Within DFT-PBEsol, Ba4RhAsBrCl in P2/m (+2% uniaxial strain along [010]) (remark: without LO-TO splitting) is found to have a highest Γ-point phonon frequency of 150 1/cm. Pt4Ni6LiAu in I4/mmm was studied in MACE-MPA-0 (machine-learned potential) (remark: without LO-TO splitting), where its highest Γ-point phonon frequency equals 378 1/cm. Within DFT-PBEsol, Cu2ZrSTe2 in C2/m (remark: without LO-TO splitting) is found to have a highest Γ-point phonon frequency of 308 1/cm. Within DFT-r2SCAN, SrCa3Ag6Al2 in R3m (remark: without LO-TO splitting) is found to have a highest Γ-point phonon frequency of 227 1/cm. ordered RuGa0.5Al0.5 in P4/mmm was studied in DFT-r2SCAN (remark: without LO-TO splitting), where its highest Γ-point phonon frequency equals 325 1/cm. Within DFT-PBEsol, PbGeO4 in Pnc2 (remark: without LO-TO splitting) is found to have a highest Γ-point phonon frequency of 690 1/cm. Within DFT-PBEsol, RhPdZnAl in P4mm ([110] axis strained by +3%, remaining dimensions unchanged) (remark: without LO-TO splitting) is found to have a highest Γ-point phonon frequency of 316 1/cm. LiSrZnF6 in P312 (ε_biax = -0.75% in the (0001) plane) was studied in MACE-MPA-0 (machine-learned potential) (remark: without LO-TO splitting), where its highest Γ-point phonon frequency equals 406 1/cm. Within DFT-HSE06, hexagonal ZrO ([0001], [1-100] shear strain component = +1.8%) (remark: without LO-TO splitting) is found to have a highest Γ-point phonon frequency of 537 1/cm. Fr5CuO2Te in P4/mmm (ε_biax = -1% in the (110) plane) was studied in HISS (remark: without LO-TO splitting), where its highest Γ-point phonon frequency equals 624 1/cm. Within PET-OMat-S (machine-learned potential), WRu2Zn in Fm-3m (at 5 GPa) (remark: without LO-TO splitting) is found to have a highest Γ-point phonon frequency of 244 1/cm. Within MACE-MPA-0 (machine-learned potential), ordered MgS0.2Se0.8 in I4/mmm (remark: without LO-TO splitting) is found to have a highest Γ-point phonon frequency of 345 1/cm. ordered Ge1.5Si1.5C in Pmm2 (at 6 GPa) was studied in DFT-HSE06 (remark: without LO-TO splitting), where its highest Γ-point phonon frequency equals 685 1/cm. ZrPt7 in Fm-3m was studied in DFT-PBEsol (remark: without LO-TO splitting), where its highest Γ-point phonon frequency equals 190 1/cm. AgGaO2 in I-42d was studied in SevenNet-0 (machine-learned potential) (remark: without LO-TO splitting), where its highest Γ-point phonon frequency equals 685 1/cm. In the lab, AgGaO2 (3-layer polytype, R-3m) shows a highest zone-centre phonon of 674 cm⁻¹ (powder, Raman). NaLi2Sb in Amm2 was studied in SevenNet-0 (machine-learned potential) (remark: without LO-TO splitting), where its highest Γ-point phonon frequency equals 459 1/cm. Within PET-OMat-S (machine-learned potential), Mg3VO4 in P2/c (remark: without LO-TO splitting) is found to have a highest Γ-point phonon frequency of 557 1/cm. MnHfF6 in R-3 was studied in DFT-r2SCAN (remark: doubtful: the cell may not be fully relaxed; without LO-TO splitting), where its highest Γ-point phonon frequency equals 653 1/cm. Within DFT-r2SCAN, Ge7S2Se2Te3 in C2/m (remark: without LO-TO splitting) is found to have a highest Γ-point phonon frequency of 200 1/cm. Within DFT-r2SCAN, CaB2ZrO6 in R-3c (remark: without LO-TO splitting) is found to have a highest Γ-point phonon frequency of 1243 1/cm. GaSbO4 in F-43m was studied in WC (remark: without LO-TO splitting), where its highest Γ-point phonon frequency equals 946 1/cm. Within BEEF-vdW, WSnS2Se2 in P-6m2 (remark: doubtful: it relaxed to a cell whose proportions differ from the given one's by over 8%; without LO-TO splitting) is found to have a highest Γ-point phonon frequency of 394 1/cm. FeCuAl in P4/nmm was studied in DFT-PBEsol (remark: without LO-TO splitting), where its highest Γ-point phonon frequency equals 328 1/cm. La4Pd3O8 in I4/mmm (+0.8% biaxial strain in the (001) plane) was studied in DFT-r2SCAN (remark: without LO-TO splitting), where its highest Γ-point phonon frequency equals 563 1/cm. Within HSE06+D3, SnF4 in I-43m (remark: without LO-TO splitting) is found to have a highest Γ-point phonon frequency of 613 1/cm. ordered Mg0.75Zn0.25O in P4/nmm (ε_biax = -0.75% in the (001) plane) was studied in DFT-PBEsol (remark: without LO-TO splitting), where its highest Γ-point phonon frequency equals 651 1/cm. Within DFT-PBEsol, Zn5Se3STe in Cm (ε_biax = +2% in the (001) plane) (remark: without LO-TO splitting) is found to have a highest Γ-point phonon frequency of 299 1/cm. Within DFT-r2SCAN, MnO in P4_2/mmc (remark: not the ground state; without LO-TO splitting) is found to have a highest Γ-point phonon frequency of 484 1/cm. Measurements on MnO (rock salt, paramagnetic, Fm-3m) find a highest zone-centre phonon of 262.1 cm⁻¹ (300 K, inelastic neutron scattering). Within DFT-r2SCAN, Ag2InGaSe2Te2 in C2 (remark: without LO-TO splitting) is found to have a highest Γ-point phonon frequency of 223 1/cm. La2Ir3Ga in R-3m was studied in DFT-PBEsol (remark: without LO-TO splitting), where its highest Γ-point phonon frequency equals 245 1/cm. Within DFT-PBEsol, Na2AgCl3 in Immm (+2% biaxial strain in the (001) plane) (remark: without LO-TO splitting) is found to have a highest Γ-point phonon frequency of 176 1/cm. Within DFT-HSE06, LaAuO2 in R-3m (ε_biax = +1.5% in the (0001) plane, all other strains zero) (remark: without LO-TO splitting) is found to have a highest Γ-point phonon frequency of 625 1/cm.